First-principles data

DFT-PBEsol run on PbGe24Si11O72 in P2, compare: mixture finished: GGA-PBEsol atomic volume = 15.28 Å³ per atom, PBEsol formation enthalpy ΔHf at 0 K = -1.964 eV per atom
DFT-PBEsol run on FeCo2Si3 in Cmmm, compare: mixture finished: GGA-PBEsol atomic volume = 10.40 Å³ per atom, PBEsol formation enthalpy ΔHf at 0 K = -0.548 eV per atom, largest magnetic moment on any atom in GGA-PBEsol = 0.69 μ_B
DFT-PBEsol run on Ti2TaMo3Ru in Pnma, compare: mixture finished: GGA-PBEsol atomic volume = 15.28 Å³ per atom, PBEsol formation enthalpy ΔHf at 0 K = -0.312 eV per atom
DFT-PBEsol run on Ni2IrPt2 in R-3m, compare: mixture finished: GGA-PBEsol atomic volume = 13.16 Å³ per atom, PBEsol formation enthalpy ΔHf at 0 K = -0.015 eV per atom, largest magnetic moment on any atom in GGA-PBEsol = 0.00 μ_B
DFT-PBEsol run on Nb10ZnAl4 in P4_2/mnm, compare: mixture finished: GGA-PBEsol atomic volume = 16.58 Å³ per atom, PBEsol formation enthalpy ΔHf at 0 K = -0.269 eV per atom
DFT-PBEsol run on MgGe(BO3)2 in R-3, compare: mixture finished: GGA-PBEsol atomic volume = 8.75 Å³ per atom, PBEsol formation enthalpy ΔHf at 0 K = -2.353 eV per atom
DFT-PBEsol run on Nb2O5 in C2/m, compare: structure finished: GGA-PBEsol atomic volume = 13.34 Å³ per atom, PBEsol formation enthalpy ΔHf at 0 K = -2.676 eV per atom; vs experiment: volume = 14.64 Å³/atom (diffraction); Nb2O5 (phase not stated): formation enthalpy = -462.96 kcal/mol (298 K)
DFT-PBEsol run on Ca3ZnO4 in I-43m, compare: mixture finished: GGA-PBEsol atomic volume = 12.53 Å³ per atom, PBEsol formation enthalpy ΔHf at 0 K = -2.584 eV per atom
DFT-PBEsol run on Fe2P-type Pt2Ge, compare: structure finished: GGA-PBEsol atomic volume = 15.21 Å³ per atom, PBEsol formation enthalpy ΔHf at 0 K = -0.377 eV per atom
DFT-PBEsol run on GaTiV2N2 in P63/mmc, compare: mixture finished: GGA-PBEsol atomic volume = 10.64 Å³ per atom, PBEsol formation enthalpy ΔHf at 0 K = -1.242 eV per atom, largest magnetic moment on any atom in GGA-PBEsol = 0.00 μ_B
DFT-PBEsol run on CdI in P-3m1, compare: mixture finished: GGA-PBEsol atomic volume = 37.12 Å³ per atom, PBEsol formation enthalpy ΔHf at 0 K = -0.367 eV per atom
DFT-PBEsol run on SrO2 in I4/mmm, compare: structure finished: GGA-PBEsol atomic volume = 13.61 Å³ per atom, PBEsol formation enthalpy ΔHf at 0 K = -1.974 eV per atom; vs experiment: volume = 13.76 Å³/atom (diffraction), formation enthalpy = -153.6 kcal/mol (298 K)
DFT-PBEsol run on CaCoSc2SbI4 in R3m, compare: mixture finished: GGA-PBEsol atomic volume = 30.82 Å³ per atom, PBEsol formation enthalpy ΔHf at 0 K = -1.202 eV per atom
DFT-PBEsol run on La5Ag2Sb in I4/mcm, compare: mixture finished: GGA-PBEsol atomic volume = 29.22 Å³ per atom, PBEsol formation enthalpy ΔHf at 0 K = -0.426 eV per atom, largest magnetic moment on any atom in GGA-PBEsol = 0.00 μ_B
DFT-PBEsol run on ScZrRuCu in P4/nmm, compare: mixture finished: GGA-PBEsol atomic volume = 16.64 Å³ per atom, PBEsol formation enthalpy ΔHf at 0 K = -0.403 eV per atom
DFT-PBEsol run on ordered KHf0.75Ti2.25N4 in Pm, compare: mixture finished: GGA-PBEsol atomic volume = 11.50 Å³ per atom, PBEsol formation enthalpy ΔHf at 0 K = -1.466 eV per atom